## trigonal Ga2AlN3 (space group P3m1, No. 156), P3m1 order with 33% unlike pairs
optB88-vdW results
remark: doubtful: it includes the strain energy of another functional's geometry
formation energy: -1.08 eV/atom

## rhombohedral ordered Ge0.1Si0.9 (space group R3m, No. 160)
r²SCAN results
remark: doubtful: it includes the strain energy of another functional's geometry
formation energy: 0.01 eV/atom

## rhombohedral HfNbN2 (space group R-3m, No. 166)
PET-OMAD-S (machine-learned potential) results
formation energy: -1.57 eV/atom

## rhombohedral HfZr2NbN4 (space group R3m, No. 160)
MACE-MPA-0 (machine-learned potential) results
formation energy: -1.58 eV/atom

## tetragonal Hf3TaC4 (space group P4/mmm, No. 123)
PET-MAD-S 1.6 (machine-learned potential) results
formation energy: -1.04 eV/atom

## orthorhombic Sr3CoSb2O9 (space group Immm, No. 71)
PBE+U results
formation energy: -2.44 eV/atom

## trigonal ordered InSe0.75S0.25 (space group P3m1, No. 156)
PET-OMAD-S+D3(BJ) (machine-learned potential) results
formation energy: -0.46 eV/atom

## hexagonal MoSbBr (space group P-6m2, No. 187)
rev-vdW-DF2 results
formation energy: 0.02 eV/atom

## orthorhombic InB3N4 (space group Pmm2, No. 25)
rev-vdW-DF2 results
formation energy: -0.18 eV/atom

## trigonal La2S2Te (space group P-3m1, No. 164)
SevenNet-0 (machine-learned potential) results
formation energy: -2.06 eV/atom

## SnZr2WS8 (space group P3m1)
optB88-vdW results
formation energy: -1.18 eV/atom

## orthorhombic MnPC (space group Pmm2, No. 25)
MACE-MPA-0 (machine-learned potential) results
formation energy: 0.33 eV/atom

## rhombohedral GeSb2Se4 (space group R-3m, No. 166)
DFT-LDA results
remark: doubtful: it includes the strain energy of another functional's geometry
formation energy: -0.05 eV/atom

## SnSc2Se4 (space group I-4m2)
r²SCAN results
formation energy: -1.40 eV/atom

## CsCl-type ScPt
GGA-PBEsol results
formation energy: -1.20 eV/atom
experiment: formation enthalpy -209.6 kJ/mol, or -1.086 eV/atom

## Ni2Cu3 (space group C2/m)
DFT-LDA results
remark: doubtful: it includes the strain energy of another functional's geometry
formation energy: 0.04 eV/atom